* boron nitride (BN) [P$\bar{6}$m2, no. 187], atomically thin sheet, 2 layers: vdW-DF-cx computed E$_{gap}$ 4.30 eV; vs lab value: BN (P-6m2): optical gap = 6.15 eV (nanostructure, 1 layer, 4 K, deep-UV reflectance contrast)
* SrAs$_{2}$O$_{6}$ [P$\bar{3}$1m, no. 162]: AM05 computed widest gap in the density of states around E$_{F}$ 3.441 eV, computed energy gap between occupied and unoccupied states 3.441 eV
* γ-gallium(II) selenide [R3m, no. 160], neutral vacant Ga site (Va$_\text{Ga}$) (site 2 of 2), under -1% of biaxial strain in the (0001) plane, 28-atom cell: LDA (remark: doubtful) total spin magnetic moment of the cell 0.000 μB, maximum atom-resolved spin moment 0.000 μB
* luzonite-type InGa$_{3}$P$_{4}$: GFN1-xTB (tight binding) cell volume per atom 23.1 Å3/atom
* Hf$_{2}$ZrTiS$_{8}$ [P2/m, no. 10]: LDA (remark: doubtful: it includes the strain energy of another functional's geometry) enthalpy of mixing ΔH$_{mix}$ from the P$\bar{3}$m1 end members HfZrS$_{4}$ and HfTiS$_{4}$ 2.646 meV/atom
* AgBiMo$_{2}$O$_{8}$ [I$\bar{4}$, no. 82], W atom occupying a Mo lattice site (W$_\text{Mo}$) (site 1 of 2), 1 in 4: PBEsol lattice parameter along the a axis 5.270 Å, length of lattice vector c 11.38 Å, average distance from the impurity site to the 4 nearest atoms 1.795 Å, relative change in volume per atom 0.245 %
* pyrite-type zinc diselenide(110) surface, 9.0 Å film: PBE+D3(BJ) (remark: doubtful: it includes the strain energy of another functional's geometry) surface energy σ 0.59 J/m^2
* W$_{2}$MoSi$_{6}$(100) surface [C2/m, no. 12], 11.7 Å film: MACE-MPA-0 (machine-learned potential) surface energy σ 2.24 J/m^2
* GeSi5N8 [Pm], neutral Si vacancy (site 2 of 5), 28-atom cell: PBE total spin magnetic moment of the cell 4 μB
* niobium disulphide (NbS$_{2}$), neutral vacant S site (Va$_\text{S}$) in a sheet, 36-atom cell, S-rich: PET-OMat-S (machine-learned potential) formation enthalpy 2.06 eV
* Mo3Sn [P63/mmc], (0001) surface, 9.3 Å film: PBE (remark: doubtful: it includes the strain energy of another functional's geometry) surface energy σ 1.30 J/m^2
* Nb2CN [Imm2], (100) surface, 7.6 Å film: PBEsol avg. NN distance r$_{NN}$ 2.089 Å, separation of the film's two opposite outermost atomic planes 5.988 Å, minimum distance between any two atoms 1.965 Å
* ZnCd$_{4}$Se$_{5}$ [Cm, no. 8]: LDA m$_{h}$* (harmonic average over directions) 0.158 m0
* zirconium diselenide (ZrSe$_{2}$) [P2$_{1}$/c, no. 14], Nb atom occupying a Zr lattice site (Nb$_\text{Zr}$), 25% Nb: r²SCANh total spin magnetic moment of the cell 1 μB, maximum atom-resolved spin moment 0.904 μB
* rock salt titanium mononitride: LDA DOS near E$_{F}$ (about ±0.4 eV) 0.384 states/eV per atom
* Ti4AgCu [P4/mmm], (110) surface, 4.1 Å film: PBEsol surface energy σ 2.00 J/m^2